Simulation summary

GdYIr3Ga (#160), at 12 GPa / DFT-PBEsol / unit cell dimension a 5.402 Å / lattice parameter c 11.79 Å / ρ 14.92 g/cc / average distance from each atom to its closest neighbor 2.642 Å / shortest Y–neighbor distance in the first coordination shell 2.913 Å / maximum first-shell bond length around yttrium 3.270 Å
Hg2Zn2Se3Te (P-4m2) / DFT-r2SCAN (remark: without LO-TO splitting) / top zone-centre optical mode 203 cm-1
NiAs-type TiS / SevenNet-0 (machine-learned potential) / ΔE_f -1.44 eV per atom; vs expt.: formation enthalpy = -271.96 kJ/mol, or -1.4093 eV/atom (NiAs type, 298 K)
MgZrRu4 (#216), fixed MgZrFe4 cell / DFT-HSE06 / lowest Γ-point phonon frequency excluding acoustic modes (imaginary reported as negative) 54.16 cm-1
Li2TaBiO6 (#146) / DFT-PBEsol / calculated electronic band gap 1.65 eV
Co2NiGe2 (#160) / PET-OMat-S (machine-learned potential) (remark: without LO-TO splitting) / top zone-centre optical mode 273 cm-1
Cu2AlBS4 (I-4) / DFT-r2SCAN / unit cell dimension a 5.122 Å / lattice parameter c 9.851 Å / ρ 3.767 g/cc / average distance from each atom to its closest neighbor 2.073 Å
Mg2RhAl3 (R-3m) / SevenNet-l3i5 (machine-learned potential) / atomic volume 17.0 A^3/atom
K2AgPO4 (I-42m) / DFT-r2SCAN / directionally averaged hole effective mass (harmonic mean) 1.730 mₑ
TiWGe (#129) / DFT-r2SCAN / ρ 10.98 g/cc / average distance from each atom to its closest neighbor 2.590 Å / unit cell dimension a 3.594 Å / lattice parameter c 7.124 Å / mean W-site bond distance (CN = 5) 2.629 Å
TaNbWMo3 (#6) / BLYP / density of electronic states g(E) within roughly 0.2 eV on either side of the Fermi level 0.532 states/eV per atom
Ca6S5Se (#12), at 4 GPa / DFT-PBEsol / atomic volume 21.5 A^3/atom
CsKPdO2 (#12) / HISS / atomic volume 18.8 A^3/atom
zinc-blende ZnSe (F-43m) / HSEsol / calculated electronic band gap 2.28 eV; vs expt.: band gap = 2.82 eV
ordered Mg0.5Zn0.5O (#186) / DFT-HSE06 / calculated minimum direct energy gap 3.425 eV; vs expt.: Mg0.5Zn0.5O (alloy, P63mc): band gap = 4.5 eV (film)
Ta2Nb2CN (#6) / DFT-r2SCAN / atomic volume 13.7 A^3/atom
PtAu3 (P4/mmm) / OFR2 / density of electronic states g(E) within roughly 0.4 eV on either side of the Fermi level 0.453 states/eV per atom
LaRh2Si2N (I4/mmm), +4.5% biaxial strain in the (100) plane, other dimensions held / PET-OMAD-S (machine-learned potential) / lowest Γ-point phonon frequency excluding acoustic modes (imaginary reported as negative) 49.40 cm-1
SrPt2Ga3 (#191) / DFT-PBEsol / calculated electronic band gap 0.00 eV
Hf2Ge (I4/mcm), +3% uniaxial strain along [100] / DFT-PBEsol / EPC constant λ 0.277 / mean free path l_e of conduction electrons at room temperature 8.746 nm
TiCuAl3 (P3m1) / DFT-r2SCAN / unit cell dimension a 4.167 Å / lattice parameter c 5.454 Å / ρ 3.896 g/cc / average distance from each atom to its closest neighbor 2.571 Å
Cu4Zn2Sn2Se7S (#1) / r2SCAN0 / mixing energy relative to Cu2ZnSnS4 and Cu2ZnSnSe4 in the Pmn21 structure 3.493 meV atom⁻¹
CsCu3SSe (P3m1) / r2SCAN+SOC / atomic volume 28.5 A^3/atom
MgCdSn2P4 (#82) / DFT (LDA) / conduction-band effective mass 0.09 mₑ
Li2PtGa (F-43m) / DFT-r2SCAN / unit cell dimension a 6.015 Å / ρ 8.506 g/cc / average distance from each atom to its closest neighbor 2.605 Å; vs expt.: a = 6.069 Å (diffraction)
HfSSe (P-3m1) / optB88-vdW / atomic volume 24.0 A^3/atom
Rb5LiO6 (Imm2) / DFT-r2SCAN / atomic volume 20.9 A^3/atom
BaSrAg2As2 (#164) / DFT-PBEsol / atomic volume 25.4 A^3/atom
ZnCd4S2Te3 (R3m) / EV93 / directionally averaged hole effective mass (harmonic mean) 0.332 mₑ
YScAu4 (#12) / DFT-PBEsol / atomic volume 19.0 A^3/atom
FeAuF6 (#148) / DFT-r2SCAN (remark: without LO-TO splitting) / top zone-centre optical mode 512 cm-1
YRhSe (#216) / SevenNet-0 (machine-learned potential) / longitudinal sound velocity v_l (polycrystalline) 4.123 km/s / S-wave velocity of the polycrystalline material 1.370 km/s / Debye temperature from elastic constants 166.8 K